First-principles data

compound & space group & case & functional & remark & atomic volume [A^3/atom] & experiment \\
\hline
TiAl3-type Pt$_3$V & - & +1.5% uniaxial strain along [110] & HSE06 & - & 15.0 & unstrained Pt3V (I4/mmm): volume 14.58 Å³/atom (diffraction) \\
CdCu$_2$GeSe$_3$Te & Cm & +0.5% uniaxial strain along [010] & LDA & - & 23.5 & - \\
TaAgAl & Imma & - & MACE-MPA-0 (machine-learned potential) & - & 16.4 & - \\
SnSr$_4$Se$_5$ & R$\bar{3}$m & - & PET-MAD-S 1.6 (machine-learned potential) & - & 30.3 & - \\
β-TaNO & P21/c & -1% biaxial strain in the (001) plane & PET-MAD-S 1.6 (machine-learned potential) & - & 10.6 & unstrained TaNO (P21/c): volume 10.66 Å³/atom (diffraction) \\
LaRuGe2 & R-3m & - & LDA & - & 19.4 & - \\
MgAs$_2$ & I4$_1$22 & at 2 GPa & PET-MAD-S 1.6 (machine-learned potential) & - & 23.3 & - \\
GaPtV & P6$_3$/mmc & - & PET-OMat-S (machine-learned potential) & not the ground state & 14.8 & - \\
In$_2$Sc$_4$Y$_2$PN & I4/mmm & - & HISS & - & 21.8 & - \\
TaNi2 & Fd-3m & - & r2SCAN+rVV10 & - & 12.5 & TaNi2 (I4/mmm): volume 13.11 Å³/atom (diffraction) \\
Cd$_3$MgS$_3$Se & P3m1 & +2.4% biaxial strain in the (0001) plane & AM05 & - & 26.0 & - \\
Al$_4$GaInN$_2$As$_4$ & Cm & - & PBEsol & doubtful: it relaxed to a cell whose proportions differ from the given one's by over 8% & 19.3 & - \\
Y$_2$LaF$_3$At$_6$ & Cm & - & PET-MAD-S 1.6+D3(BJ) (machine-learned potential) & - & 30.3 & - \\
AlGaHf & P$\bar{6}$m2 & - & LDA & - & 16.6 & - \\
CuPt$_2$W & P4/mmm & -1.5% biaxial strain in the (100) plane & PET-OMAD-S (machine-learned potential) & - & 14.0 & - \\
SnHf$_2$S$_2$Se$_4$ & P3m1 & - & r2SCAN+D3(BJ)-ATM & - & 24.8 & - \\